Simulation summary

PBE gives substitutional Au on the Al site (site 6 of 6) in IrAl₅Cu (space group P-6m2) (10% Au doping) a lattice constant a of 2.871 Å, a lattice constant c of 30.39 Å and a mean distance from the doped site to its 12 nearest neighbours of 2.904 Å. r²SCAN gives ordered InP₀.₅As₀.₅ (space group Cm) a lattice constant a of 22.07 Å, a lattice constant b of 4.247 Å, a lattice constant c of 7.355 Å, a density of 5.143 g/cm³, a mean distance to the nearest neighbour of 2.579 Å and a β of the conventional cell of 109.5 °. PBE gives NbSi3C4 (space group P3m1) a lattice constant a of 3.158 Å, a lattice constant c of 10.64 Å, a density of 4.071 g/cm³, a mean distance to the nearest neighbour of 1.926 Å and a mean distance from Nb to its 4 nearest neighbours of 2.080 Å. r²SCAN+D3(BJ) predicts that substitutional Sb on the Mo site (next to 6 S) in MoSSe (space group P-6m2) (on 1 of 8 sublattice sites) has a lattice constant a of 3.320 Å, a lattice constant c of 12.50 Å, a mean distance from the doped site to its 6 nearest neighbours of 2.548 Å and a change in volume per atom of 3.950 %. r²SCAN gives W substituting for In in corundum-type In2O3 (space group R-3c) (1 in 12) a lattice constant a of 5.568 Å, a lattice constant c of 14.66 Å, a mean distance from the doped site to its 6 nearest neighbours of 1.989 Å and a change in volume per atom of 2.274 %. PBEsol gives rhombohedral silver bismuth diselenide (space group R-3m) a lattice constant a of 4.132 Å, a lattice constant c of 19.29 Å, a density of 8.294 g/cm³, a mean distance to the nearest neighbour of 2.843 Å and a mean distance from Se to its 6 nearest neighbours of 2.878 Å. In experiments on it, a = 4.165, c = 19.793 Å (diffraction). In experiments on AgBiSe2 (P-3m1), the density is 7.95 g/cm³ (300 K, X-ray density). PBE gives substitutional Ga on the Si site (next to 3 C) in ordered Si₂.₅Ge₀.₅C₂ (space group Cm) (on 1 of 15 sublattice sites) a lattice constant a of 5.632 Å, a lattice constant b of 16.57 Å, a lattice constant c of 3.159 Å, a mean distance from the doped site to its 3 nearest neighbours of 2.025 Å and a change in volume per atom of 1.199 %. PBE gives ordered Ge₀.₇₅Si₀.₂₅ (space group R-3m) (biaxially strained by +1% in the (0001) plane ({111} in cubic notation)) a lattice constant a of 4.057 Å and a lattice constant c of 39.13 Å. PBE predicts that a two-dimensional (2D) nanosheet of TlGaSSe has a lattice constant a of 3.892 Å and a height between the outermost atoms of 5.100 Å. PBE predicts that Cd3S2Te (space group I-4m2) has a lattice constant a of 4.365 Å, a lattice constant c of 18.36 Å, a density of 5.022 g/cm³, a mean distance to the nearest neighbour of 2.631 Å and a mean distance from Te to its 4 nearest neighbours of 2.818 Å. PBEsol predicts that Ga substituting for Sn in ZrSn3S8 (space group R-3m) (8.33% Ga) has a lattice constant a of 7.267 Å, a lattice constant c of 17.97 Å, a mean distance from the doped site to its 6 nearest neighbours of 2.490 Å and a change in volume per atom of -1.040 %. PBEsol gives substitutional C on the N site (site 6 of 8) in ordered Ge₁.₅Si₁.₅N₄ (space group Pm) (on 1 of 16 sublattice sites) a lattice constant a of 7.865 Å, a lattice constant b of 3.014 Å, a lattice constant c of 7.884 Å, a mean distance from the doped site to its 3 nearest neighbours of 1.841 Å and a change in volume per atom of 1.289 %. r²SCAN gives O substituting for N in willemite-II Si3N4 (space group I-43d) (3.12% O) a lattice constant a of 6.450 Å, a mean distance from the doped site to its 3 nearest neighbours of 1.820 Å and a change in volume per atom of 0.376 %. PBEsol predicts that substitutional Bi on the Pb site in Au₂PbP₂ (space group Cmcm) (on 1 of 6 sublattice sites) has a lattice constant a of 3.239 Å, a lattice constant b of 11.37 Å, a lattice constant c of 11.21 Å, a mean distance from the doped site to its 9 nearest neighbours of 3.175 Å and a change in volume per atom of 0.130 %. PBE predicts that Fe5Co2 (space group Fmmm) has a lattice constant a of 2.837 Å, a lattice constant b of 4.030 Å and a lattice constant c of 28.16 Å. PBE gives substitutional Ga on the Zn site (site 3 of 5) in ordered ZnS₀.₆Se₀.₄ (space group Cm) (20% Ga doping) a lattice constant a of 13.21 Å, a lattice constant b of 4.074 Å, a lattice constant c of 9.669 Å, a mean distance from the doped site to its 4 nearest neighbours of 2.488 Å and a change in volume per atom of 5.022 %. r²SCAN gives O substituting for N (next to 2 Hf and 4 Zr) in Hf4ZrN5 (space group I4/mmm) (20% O) a lattice constant a of 3.197 Å, a lattice constant c of 22.64 Å, a mean distance from the doped site to its 6 nearest neighbours of 2.275 Å and a change in volume per atom of -0.206 %. PBEsol gives substitutional B on the C site (site 3 of 5) in SiC (carborundum) (space group P3m1) (on 1 of 20 sublattice sites) a lattice constant a of 3.086 Å, a lattice constant c of 12.69 Å, a mean distance from the doped site to its 4 nearest neighbours of 1.947 Å and a change in volume per atom of 1.090 %. PBE gives substitutional P on the O site in sapphire (aluminum(III) oxide) (on 1 of 24 sublattice sites) a lattice constant a of 4.893 Å, a lattice constant c of 13.33 Å, a mean distance from the doped site to its 4 nearest neighbours of 2.209 Å and a change in volume per atom of 5.013 %. PBE gives ordered Ge₀.₁₂₅Si₀.₈₇₅ (space group Cmm2) a lattice constant a of 3.890 Å, a lattice constant b of 9.500 Å, a lattice constant c of 9.559 Å, a density of 2.531 g/cm³, a mean distance to the nearest neighbour of 2.372 Å and a shortest distance between two atoms other than H of 2.360 Å. PBEsol gives Cr₂TiS₄ (space group C2/m) a lattice constant a of 12.56 Å, a lattice constant b of 3.375 Å, a lattice constant c of 5.983 Å, a density of 4.161 g/cm³, a mean distance to the nearest neighbour of 2.358 Å and a β of the conventional cell of 118.1 °. PBEsol gives ordered In₀.₅Ga₀.₅As₀.₅Sb₀.₅ (space group P3m1) a lattice constant a of 4.298 Å, a lattice constant c of 7.087 Å, a density of 5.582 g/cm³, a mean distance to the nearest neighbour of 2.552 Å and a shortest distance between two atoms of 2.464 Å. PBE gives ordered Hf₀.₇₅Zr₀.₂₅N (space group Pm-3m) a lattice constant a of 4.549 Å, a density of 12.04 g/cm³, a mean distance to the nearest neighbour of 2.275 Å and a mean distance from Zr to its 6 nearest neighbours of 2.275 Å. PBEsol predicts that MgSiAs₂ (magnesium silicon arsenide) (space group P3m1) has a lattice constant a of 4.020 Å, a lattice constant c of 6.835 Å, a density of 3.510 g/cm³, a mean distance to the nearest neighbour of 2.381 Å and a shortest distance between two atoms of 2.258 Å. PBE gives Ga₅AlN₆ (space group Cm) a lattice constant a of 11.80 Å, a lattice constant b of 3.203 Å and a lattice constant c of 7.611 Å. PBEsol gives Sn₂Sb₂SeTe₄ (space group Cm) a lattice constant a of 13.53 Å, a lattice constant b of 6.113 Å, a lattice constant c of 9.594 Å, a density of 6.278 g/cm³, a mean distance to the nearest neighbour of 2.915 Å and a β of the conventional cell of 134.5 °. r²SCAN gives substitutional Rb on the Cs site in CsTaTe₃ (space group P6₃/mmc) (on 1 of 6 sublattice sites) (remark: doubtful: the cells may differ in a second way, such as a distortion that only some of them made, so their differences needn't come from the stated change) a lattice constant a of 8.218 Å, a lattice constant c of 6.374 Å, a mean distance from the doped site to its 12 nearest neighbours of 4.029 Å and a change in volume per atom of -0.448 %. PBE gives a slab model of the (110) surface of KCl (muriate of potash) (≈9-Å-thick layer) a lattice constant a of 4.492 Å, a lattice constant b of 6.352 Å, a mean distance to the nearest neighbour of 3.079 Å and a height between the outermost atoms of 6.684 Å. r²SCAN predicts that Ta₃Al₅ (space group Pmmm) has a lattice constant a of 3.856 Å, a lattice constant b of 4.050 Å and a lattice constant c of 8.247 Å. PBE+D3(BJ) predicts that substitutional Cd on the Ga site (next to 3 Ge and 1 Se) in Ga₂GeSe (space group R3m) (on 1 of 32 sublattice sites) has a lattice constant a of 4.122 Å, a lattice constant c of 19.84 Å, a mean distance from the doped site to its 4 nearest neighbours of 2.593 Å and a change in volume per atom of 0.690 %. PBE gives substitutional Mg on the Cu site in CaCuP (space group P6₃/mmc) (on 1 of 8 sublattice sites) a lattice constant a of 4.065 Å, a lattice constant c of 8.042 Å, a mean distance from the doped site to its 3 nearest neighbours of 2.434 Å and a change in volume per atom of 2.631 %. PBE+D3(BJ) predicts that substitutional As on the S site (site 3 of 6) in W₂SnS₆ (space group P3m1) (on 1 of 24 sublattice sites) has a lattice constant a of 3.304 Å, a lattice constant c of 17.76 Å, a mean distance from the doped site to its 3 nearest neighbours of 2.574 Å and a change in volume per atom of -0.675 %.